First-principles data

Task: estimate the PBEsol result for CaYRhGa (Amm2, no. 38).
Answer: min. optical phonon freq. at Γ (imag. as negative) 103.1 cm⁻¹

Task: estimate the SCAN+rVV10 result for the (10-10) face of Hf3NbAl2 (P-3m1, no. 164) (8.3 Å film).
Answer: work function 3.92 eV

Task: estimate the optB88-vdW result for RbMnCl2Br (I4/mcm, no. 140).
Answer: largest atomic spin magnetic moment 4.417 Bohr magnetons

Task: estimate the AM05 result for Cu5ZnO8 (F-43m, no. 216).
Answer: DOS within ~0.4 eV of EF 1.011 states/eV per atom and largest atomic spin magnetic moment 0.002 Bohr magnetons

Q: What does r2SCAN+D3(BJ)-ATM give for MoGaO3 (C2/c, no. 15) (remark: not the ground state)?
A: The largest atomic spin magnetic moment is 1.981 Bohr magnetons.

Task: estimate the HSE06 result for the (101) face of Cu2PSe4 (I-42m, no. 121) (9.7 Å film).
Answer: DOS within ~0.2 eV of EF 0.571 states/eV per atom

Task: estimate the r2SCAN result for the (010) face of BaNiF4 (Cmc21, no. 36) (14.4 Å film).
Answer: ionization energy 6.53 eV

Q: What does MS0 give for a neutral Te vacancy in Sc2TeSe (P-6m2) (36-atom cell)?
A: The DOS within ~0.4 eV of EF is 0.683 states/eV per atom.

Task: estimate the BEEF-vdW result for Hf2NbMn3 (P4/mmm, no. 123).
Answer: magnetic moment per atom 0.18 μB per atom

Q: What does HSE06 give for the point defect W_Sc in CrB-type ScSi (1 in 14)?
A: The energy of substitution is 2.18 eV.

Task: estimate the HISS result for the (110) face of NbRuCu (I4mm, no. 107) (11.4 Å film) (remark: doubtful: it includes the strain energy of another functional's geometry).
Answer: surface energy 2.55 J/m^2

Q: What does HSE06 give for beta-CoAl?
A: The DOS within ~0.4 eV of EF is 0.251 states/eV per atom.

Task: estimate the WC result for the (311) face of auricupride (AuCu3) (6.7 Å film).
Answer: work function 4.64 eV

Task: estimate the HSE06 result for the (010) face of FePt3Cu2 (Cmmm, no. 65) (5.8 Å film) (remark: doubtful: it includes the strain energy of another functional's geometry).
Answer: surface energy 1.98 J/m^2

Task: estimate the Stillinger-Weber (force field) result for Cd2HgSSe2 (Cmc21, no. 36) (remark: without LO-TO splitting).
Answer: highest phonon wavenumber at q = 0 (without LO–TO splitting) 350 cm⁻¹

Task: estimate the LDA+U result for NaNpCO5 (Pmn21, no. 31).
Answer: largest atomic spin magnetic moment 1.535 Bohr magnetons

Q: What does LDA give for Mg3V2O8 (R-3m, no. 166) (remark: doubtful: it includes the strain energy of another functional's geometry)?
A: The formation enthalpy is -2.77 eV/atom.

As measured, Cd0.25Zn0.75S (alloy, P63mc) has a band gap of 3.2 eV (film, optical absorption).
Task: estimate the HSE06 result for the (11-20) face of ordered Cd0.25Zn0.75S (R3m, no. 160) (9.6 Å film).
Answer: theoretical smallest direct gap 3.224 eV

Task: estimate the r2SCAN result for the (100) face of Y2Sc3GaN6 (C2/m, no. 12) (13.7 Å film).
Answer: theoretical smallest direct gap 0.796 eV

Q: What does PBEsol give for the point defect Li_Si in Zr2Si (I4/mcm, no. 140) (1 in 8)?
A: The energy of substitution is 3.58 eV.

Task: estimate the HSE03 result for the point defect Ni_Ge in double perovskite MgLa2GeO6 (1 in 4).
Answer: theoretical electronic gap between occupied and empty levels 3.059 eV

Task: estimate the TASK result for Cl substituting for O (site 5 of 7) in SrV2P4O14 (P-1) (1 in 28).
Answer: net spin magnetic moment per cell 9 Bohr magnetons and largest atomic spin magnetic moment 2.437 Bohr magnetons

Task: estimate the PBEsol result for the point defect N_i^× in carbon nitride imide (HC2N3) (48-atom cell, from the pure elements).
Answer: ΔEf 6.89 eV

Q: What does PBEsol give for PtPd6Ag (P4/mmm)?
A: The DOS within ~0.4 eV of EF is 1.481 states/eV per atom.

Q: What does r2SCAN+rVV10+SOC give for a sheet of Sn2PtSe6 (P-31m, no. 162) (2 layers)?
A: The ionization energy is 6.19 eV.

Q: What does r2SCAN+D4 give for the point defect V_Sb^× (site 1 of 3) in In6Ga2As5Sb3 (Cm, no. 8) (32-atom cell) (remark: doubtful: the moment doesn't fit the electron count, so bands are partly filled on this k-mesh)?
A: The net spin magnetic moment per cell is 0.569 Bohr magnetons and the largest atomic spin magnetic moment is 0.101 Bohr magnetons.

Q: What does r2SCAN give for the (010) face of PtPdTe2Se2 (P21/c, no. 14) (13.0 Å film)?
A: The surface energy is 0.35 J/m^2.

In experiments on GeTe (R3m), the optical gap is 0.8 eV (crystalline, approximate absorption edge, probably Burstein-shifted above the true gap).
Q: What does BEEF-vdW give for α-GeTe (R3m)?
A: The theoretical largest energy gap near the Fermi level is 0.567 eV and the theoretical electronic gap between occupied and empty levels is 0.567 eV.

Task: estimate the PET-OMat-S+D3(BJ) (machine-learned potential) result for the (010) face of InGa2AsSb2 (Imm2, no. 44) (12.9 Å film).
Answer: surface energy 0.63 J/m^2

Task: estimate the HSEsol+SOC result for the (100) face of HfTiSi (P4/nmm, no. 129) (11.2 Å film) (remark: doubtful: it includes the strain energy of another functional's geometry).
Answer: surface energy 2.62 J/m^2

Q: What does LDA give for the (110) face of VNi2Zn (P4/mmm, no. 123) (3.6 Å film) (remark: doubtful: it includes the strain energy of another functional's geometry)?
A: The surface energy is 2.54 J/m^2.

Task: estimate the MACE-MPA-0 (machine-learned potential) result for Mg2Mo4Ni5Rh (I4/mmm, no. 139).
Answer: formation enthalpy -0.05 eV/atom